DFT results

FeCoPd2 (I-4m2) | PBE | volume per atom 13.6 Å3/atom
La2LuTaO7 (Cmmm) | PBEsol | E_f -3.35 eV/atom
fluorite iridium dioxide | r2SCAN (remark: doubtful) | energy relative to the rutile phase 469.4 meV per atom
LiBiO2 (P4mm) | PBE+D3(BJ) | volume per atom 13.8 Å3/atom; vs measured: LiBiO2 (Ibam): volume 14.51 Å³/atom (diffraction)
Mn2Ni4ZnGe (C2/m), ε_[001] = +2.4%, uniaxial | SCAN | net magnetic moment μ 1.14 μB/atom
CaMg14Nb (P-6m2), +0.8% biaxial strain in the (0001) plane | PBEsol | a-axis lattice constant 6.470 Å | lattice parameter c 10.14 Å | density 2.137 g/cm³ | average nearest-neighbor distance 3.065 Å | shortest bond length from Ca to its first coordination sphere 3.236 Å | longest Ca bond length in the first coordination shell 3.245 Å
Sc3B5N8 (Pmm2) | vdW-DF-cx | theoretical minimum direct band gap 0.493 eV
TiZrGe (Cmcm), +2.4% biaxial strain in the (001) plane, other dimensions held | RPBE | theoretical band gap 0.00 eV
ordered Ge0.25Si0.75 (P-4m2), -1.5% isotropic strain within the (001) plane | PET-OMat-S (machine-learned potential) | E_strain 4.608 meV per atom | average in-plane stress (tensile positive) -2.380 GPa
fluorite-type scandium dihydride | PBEsol | near-Fermi-level density of states (DOS, window half-width ≈ 0.2 eV) 0.233 states/eV per atom | average Fermi velocity 5.660 10⁵ m/s | ħω_p (directional average) 4.789 eV | ⟨ρλ⟩ (orientational average) 12.41 10⁻¹⁶ Ω m²
SrTiRu2Si2 (P4mm) | PBE | volume per atom 20.3 Å3/atom
Ca3Au8 (Im-3m), at 4.5 GPa | PBEsol | volume per atom 20.7 Å3/atom
SrBrI (P3m1) | rev-vdW-DF2 | elastic constant C33 14.71 GPa | elastic constant C44 5.28 GPa
KBiHf2O6 (Amm2) | revPBE | theoretical minimum direct band gap 3.825 eV
NiZnSe2 (R-3m), -2.4% (0001) biaxial strain, out-of-plane dimension fixed | PBE (remark: without LO-TO splitting) | top zone-centre optical mode 214 cm-1
quartz (silicon dioxide) (P3221), -3% isotropic strain within the (0001) plane | MACE-MPA-0 (machine-learned potential) | volume per atom 12.7 Å3/atom; vs measured: unstrained SiO2 (P3221): volume 12.54 Å³/atom (diffraction)
AsVSe2Te2 (P2/m), in the unit cell of SbVSe2Te2 | PBE+D3(BJ) | average nearest-neighbor distance 2.595 Å | As-site bond length averaged over the 6 nearest neighbours 2.745 Å
ordered Mg0.25Zn0.75O (P3m1), -0.5% isotropic strain within the (0001) plane | PET-MAD-S 1.6 (machine-learned potential) | E_strain 0.407 meV per atom | average in-plane stress (tensile positive) -1.111 GPa
VNbO4 (P-4m2) | PBEsol | near-Fermi-level density of states (DOS, window half-width ≈ 0.2 eV) 0.330 states/eV per atom | spin polarization P close to the Fermi level 84.39 %
GdScTe2 (R-3m) | PBEsol | volume per atom 26.7 Å3/atom
Pb2ZrNbO6 (P4mm), +1.2% isotropic strain within the (001) plane | SevenNet-l3i5 (machine-learned potential) | E_strain 2.876 meV per atom | average in-plane stress (tensile positive) 2.661 GPa
RbAgO (I4/mmm), in the unit cell of KAgO | HSE06@PBE | theoretical band gap 2.98 eV
Sr2ScNbO6 (Pmm2) | PBEsol | electron effective mass m* 0.95 m_e
CaC2-type strontium dicarbide, under uniaxial strain of +3% in the [001] direction, other dimensions fixed | PBE | softest optical mode frequency at q = 0 (negative if unstable) 173.8 cm-1
CaAl2ZrO6 (P4/mmm) | PBEsol | volume per atom 9.7 Å3/atom
AgLiClBr (P3m1) | PBE | a-axis lattice constant 4.184 Å | lattice parameter c 6.973 Å | density 3.615 g/cm³ | average nearest-neighbor distance 2.532 Å | shortest bond length from Li to its first coordination sphere 2.487 Å | longest Li bond length in the first coordination shell 2.581 Å
Ag2Tl2AsCl (Pmn21) | PET-MAD-S 1.6 (machine-learned potential) | volume per atom 28.0 Å3/atom
L10 NiFe, +1.5% isotropic strain within the (100) plane | WC | near-Fermi-level density of states (DOS, window half-width ≈ 0.2 eV) 0.652 states/eV per atom | average Fermi velocity 4.531 10⁵ m/s | spin polarization P close to the Fermi level -29.37 % | largest local magnetic moment (spin contribution) 2.557 Bohr magnetons; vs measured: unstrained Fe0.5Ni0.5 (alloy, Fm-3m): ordered moment 2.6 μB (for Fe, neutron diffraction and magnetometry)
ordered In0.5Ga1.5O3 (Cm), ε_[001] = -3%, uniaxial | PBEsol | theoretical minimum direct band gap 1.211 eV; vs measured: In0.5Ga1.5O3 (alloy, monoclinic beta-Ga2O3 type (dominant), C2/m): band gap 4.55 eV (film)
HfMoO5 (I4mm) | PBEsol | E_f -2.44 eV/atom
ordered AlP0.5As0.5 (R3m) | PET-MAD-S 1.6+D3(BJ) (machine-learned potential) | volume per atom 21.4 Å3/atom
Gd3Pd6Ni2Ga (P63/mmc) | PBE+U | net magnetic moment μ 1.79 μB/atom